First-principles data

ordered ZnGe₀.₅Si₀.₅N₂ (space group P2₁)
functional: LDA
calculated bandgap energy: 2.89 eV

MgSnO₃ (space group P4mm)
functional: PBE+U
calculated bandgap energy: 1.51 eV
experiment: MgSnO3 (phase not stated): optical gap = 3.38 eV (film, direct allowed, spray-deposited from 1:1 Mg:Sn solution, annealed at 500 C, Tauc plot)

fluorite CaF₂
functional: GW (G0W0@PBE)
calculated bandgap energy: 10.33 eV
experiment: optical gap = 11.2 eV (VUV reflectance)

AlB₃As₄ (space group P4̄3m)
functional: PBEsol
calculated bandgap energy: 0.78 eV

MgZn₂O₃ (space group P3m1), P3m1 site ordering, fraction of unlike pairs = 17%
functional: PBE
calculated bandgap energy: 1.19 eV
experiment: MgZn2O3 (alloy, P63mc): band gap = 3.99 eV (film, optical transmission)

ZnO
functional: GLLB-SC
calculated bandgap energy: 2.32 eV
experiment: band gap = 3.37 eV (powder, 10 K, photoluminescence)

YScTa2O8 (space group P2)
functional: PBE
calculated bandgap energy: 4.19 eV

ordered In₀.₅Sc₀.₅N (space group P3m1), using the InGaN₂ cell parameters
functional: PW91
calculated bandgap energy: 0.92 eV

RuCo₂PdSi₈ (space group Pmmm), at 8 GPa
functional: PBEsol
calculated bandgap energy: 0.00 eV

spinel MgIn2O4 (space group Fd-3m)
functional: HSEsol
calculated bandgap energy: 3.22 eV

In2TeSe (space group Cm), +3.38% shear strain between [001] and [010]
functional: PBE0@PBE
calculated bandgap energy: 1.44 eV

Mg2SnSiO6 (space group R3), +2.4% uniaxial strain along [0001]
functional: r²SCAN
calculated bandgap energy: 4.40 eV